* B2 CoAl (Pm-3m): DFT-PBEsol lattice parameter a 2.823 Å, D_calc 6.345 g/cc, mean nearest-neighbour distance 2.444 Å; vs measured: a = 2.854 Å (β), density = 6.14 g/cm³ (B2, from lattice parameters)
* AlCuRu2 (No. 25): DFT-PBEsol lattice parameter a 2.746 Å, cell length b 4.156 Å, lattice constant c 4.598 Å, D_calc 9.261 g/cc, mean nearest-neighbour distance 2.586 Å
* rock-salt tantalum(IV) carbide, P = 4 GPa: DFT-PBEsol lattice parameter a 4.423 Å, D_calc 14.81 g/cc, mean nearest-neighbour distance 2.212 Å, shortest C nearest-neighbour distance 2.212 Å, distance from C to its farthest first-shell neighbor 2.212 Å, volumetric strain -1.132 %; vs measured: TaC (NaCl type, Fm-3m) at ambient pressure: density = 14.53 g/cm³ (theoretical density); TaC (face-centred cubic, Fm-3m) at ambient pressure: a = 4.455 Å
* AlB2-type hafnium diboride (No. 191): DFT-PBEsol lattice parameter a 3.126 Å, lattice constant c 3.449 Å, D_calc 11.38 g/cc, mean nearest-neighbour distance 2.035 Å, mean interatomic distance between hafnium and its 12 nearest neighbouring atoms 2.496 Å; vs measured: a = 3.139, c = 3.473 Å (AlB2 type), density = 11.19 g/cm³ (hexagonal, theoretical density)
* rock-salt strontium monoxide, under biaxial strain of -0.5% in the (111) plane: DFT-PBEsol lattice parameter a 5.123 Å, D_calc 5.119 g/cc, mean nearest-neighbour distance 2.562 Å, shortest O nearest-neighbour distance 2.562 Å, distance from O to its farthest first-shell neighbor 2.562 Å, lattice strain Δd/d_0 of the (111) planes 0.351 %; vs measured: unstrained SrO (rock salt, Fm-3m): density = 4.99 g/cm³ (300 K, X-ray density); unstrained SrO (rocksalt, Fm-3m): a = 5.16 Å (298 K)
* wurtzite cadmium(II) selenide (No. 186), under biaxial strain of -1% in the (0001) plane: DFT-PBEsol lattice parameter a 4.264 Å, lattice constant c 7.095 Å, D_calc 5.690 g/cc, mean nearest-neighbour distance 2.625 Å, shortest Cd nearest-neighbour distance 2.625 Å, distance from Cd to its farthest first-shell neighbor 2.635 Å; vs measured: unstrained CdSe (P63mc): density = 5.74 g/cm³ (300 K); unstrained CdSe (hexagonal, P63mc): a = 4.298 Å
* MgK2Cl4 (No. 139): DFT-r2SCAN lattice parameter a 4.924 Å, lattice constant c 15.60 Å, D_calc 2.145 g/cc, mean nearest-neighbour distance 2.651 Å; vs measured: a = 4.94, c = 15.58 Å (K2NiF4 type)
* Mg3ZnO4 (P4/mmm), -0.8% biaxial strain in the (001) plane: DFT-PBEsol lattice parameter a 2.968 Å, lattice constant c 8.503 Å, D_calc 4.484 g/cc, mean nearest-neighbour distance 2.099 Å, shortest O nearest-neighbour distance 2.099 Å, distance from O to its farthest first-shell neighbor 2.147 Å
* delafossite copper indium oxide: DFT-PBEsol lattice parameter a 3.310 Å, lattice constant c 17.31 Å, D_calc 6.381 g/cc, mean nearest-neighbour distance 1.915 Å, mean interatomic distance between indium and its 6 nearest neighbouring atoms 2.185 Å; vs measured: a = 3.292, c = 17.388 Å (delafossite)
* ZnMgO2 (No. 187), under biaxial strain of -1% in the (0001) plane: DFT-PBEsol lattice parameter a 3.440 Å, lattice constant c 4.321 Å, D_calc 4.562 g/cc, mean nearest-neighbour distance 1.986 Å, shortest O nearest-neighbour distance 1.986 Å, distance from O to its farthest first-shell neighbor 2.161 Å
* NbSiC2 (P63mc): DFT-r2SCAN lattice parameter a 3.201 Å, lattice constant c 11.10 Å, D_calc 4.892 g/cc, mean nearest-neighbour distance 1.960 Å
* zinc-blende InP (F-43m), +1.5% biaxial strain in the (111) plane: DFT-PBEsol lattice parameter a 5.923 Å, D_calc 4.663 g/cc, mean nearest-neighbour distance 2.550 Å, shortest In nearest-neighbour distance 2.550 Å, distance from In to its farthest first-shell neighbor 2.569 Å, lattice strain Δd/d_0 of the (111) planes -0.911 %; vs measured: unstrained InP (zincblende, F-43m): a = 5.869 Å (table headed low temperature), density = 4810 kg/m³ (298 K)
* Pd2Ta (No. 71): DFT-PBEsol lattice parameter a 2.851 Å, cell length b 3.835 Å, lattice constant c 8.379 Å, D_calc 14.28 g/cc, mean nearest-neighbour distance 2.761 Å; vs measured: a = 2.896, b = 3.79, c = 8.397 Å (diffraction, on the paper's own axes)
* AlCuRu (No. 216): DFT-PBEsol lattice parameter a 5.610 Å, D_calc 7.209 g/cc, mean nearest-neighbour distance 2.429 Å
* indium metal (No. 139): DFT-PBEsol (remark: doubtful: the k-mesh, or the interpolation on it, may be too coarse) lattice parameter a 3.441 Å, lattice constant c 4.318 Å, mean nearest-neighbour distance 3.253 Å, shortest In nearest-neighbour distance 3.253 Å, distance from In to its farthest first-shell neighbor 3.441 Å; vs measured: a = 3.252, c = 4.946 Å (tetragonal, 299 K)
* ZnCdS2 (No. 115): DFT-r2SCAN lattice parameter a 3.956 Å, lattice constant c 5.710 Å, D_calc 4.494 g/cc, mean nearest-neighbour distance 2.398 Å
* PdLi (No. 187): DFT-PBEsol lattice parameter a 2.740 Å, lattice constant c 4.150 Å, D_calc 6.975 g/cc, mean nearest-neighbour distance 2.609 Å; vs measured: a = 2.751, c = 4.227 Å (diffraction)
* delta-Al3Ni2 (P-3m1): DFT-PBEsol lattice parameter a 3.998 Å, lattice constant c 4.872 Å, D_calc 4.884 g/cc, mean nearest-neighbour distance 2.419 Å, shortest Ni nearest-neighbour distance 2.415 Å, distance from Ni to its farthest first-shell neighbor 2.709 Å; vs measured: a = 4.036, c = 4.897 Å (D5_13), density = 4.9 g/cm³
* TiSiC2 (P3m1), -1% uniaxial strain along [1-100]: DFT-r2SCAN lattice parameter a 3.214 Å, lattice constant c 5.163 Å, D_calc 3.572 g/cc, mean nearest-neighbour distance 1.912 Å, shortest Ti nearest-neighbour distance 1.969 Å, distance from Ti to its farthest first-shell neighbor 2.115 Å
* lanthanum yttriate (No. 187): DFT-PBEsol lattice parameter a 6.116 Å, lattice constant c 3.128 Å, D_calc 4.520 g/cc, mean nearest-neighbour distance 2.323 Å
* aluminium nitride, under biaxial strain of +3% in the (0001) plane: DFT-PBEsol lattice parameter a 3.208 Å, lattice constant c 4.890 Å, D_calc 3.123 g/cc, mean nearest-neighbour distance 1.913 Å, shortest Al nearest-neighbour distance 1.913 Å, distance from Al to its farthest first-shell neighbor 1.927 Å; vs measured: unstrained AlN (P63mc): density = 3.2 g/cm³ (theoretical density); unstrained AlN (wurtzite, P63mc): a = 3.112 Å (300 K)
* GaBP2 (No. 115), under biaxial strain of -0.5% in the (001) plane: DFT-PBEsol lattice parameter a 3.453 Å, lattice constant c 5.148 Å, D_calc 3.854 g/cc, mean nearest-neighbour distance 2.097 Å, shortest P nearest-neighbour distance 2.033 Å, distance from P to its farthest first-shell neighbor 2.287 Å
* GaYN2 (No. 115): DFT-PBEsol lattice parameter a 3.459 Å, lattice constant c 4.831 Å, D_calc 5.363 g/cc, mean nearest-neighbour distance 2.065 Å
* PdRb2F6 (No. 225): DFT-r2SCAN lattice parameter a 8.515 Å, D_calc 4.210 g/cc, mean nearest-neighbour distance 2.166 Å; vs measured: a = 8.57 Å (cubic, X-ray powder diffraction)